[PET-OMat-S (machine-learned potential)] monoclinic PdPt₄ [C2/m, #12]: volume = 16 Å³ per atom
[r2SCAN] orthorhombic V₄O₉ [Pnma, #62], uniaxial [010] strain of +1.5%: volume = 12 Å³ per atom [experiment: unstrained V4O9 (Pnma): volume 11.76 Å³/atom (diffraction)]
[PBEsol] cubic SiN₂ [Pa3̄, #205], (001) plane strained biaxially by -2.4%: volume = 7 Å³ per atom
[PET-OMat-S+D3(BJ) (machine-learned potential)] tetragonal ordered Cd₀.₄Hg₀.₆Se [I4̄m2, #119]: volume = 29 Å³ per atom
[HSE06] rhombohedral MgGeO₃ [R3, #146], (0001) plane strained biaxially by -1.2%: volume = 9 Å³ per atom [experiment: unstrained MgGeO3 (C2/c): volume 10.88 Å³/atom (293 K, diffraction)]
[LDA] orthorhombic SrCu₂O₃ [Pmmn, #59], (010) plane strained biaxially by +1.6%: volume = 13 Å³ per atom
[r2SCAN] tetragonal Ti₂Rh₂CoCuAl₂ [P4̄m2, #115]: volume = 14 Å³ per atom
[PBEsol] orthorhombic SiGe₂ [C222₁, #20]: volume = 19 Å³ per atom
[PBEsol] C4H24F12N12Zr2 [P-1]: volume = 11 Å³ per atom
[PET-MAD-S 1.6+D3(BJ) (machine-learned potential)] In2AlGaSe6 [R3m], -0.75% uniaxial strain along [11-20]: volume = 25 Å³ per atom
[vdW-DF-C09] trigonal ordered Zn₀.₅Hg₀.₅S₀.₅Se₀.₅ [P3m1, #156], (101̄0) plane strained biaxially by -1.5%: volume = 24 Å³ per atom
[HISS] orthorhombic Ga₄AlInN₆ [Cmmm, #65], uniaxial [001] strain of +0.8%: volume = 10 Å³ per atom
[MACE-MPA-0 (machine-learned potential)] tetragonal MoMnNi₂ [I4/mmm, #139]: volume = 12 Å³ per atom
[r2SCAN+rVV10] monoclinic Ge₂H₂Cl₄ [P2₁/c, #14]: volume = 23 Å³ per atom
[SevenNet-l3i5 (machine-learned potential)] trigonal Co₃Ni₅Al₄ [P3m1, #156]: volume = 12 Å³ per atom
[r2SCAN] orthorhombic Ti₃Ir [Immm, #71]: volume = 16 Å³ per atom [experiment: Ti3Ir (Pm-3n): volume 15.71 Å³/atom (diffraction)]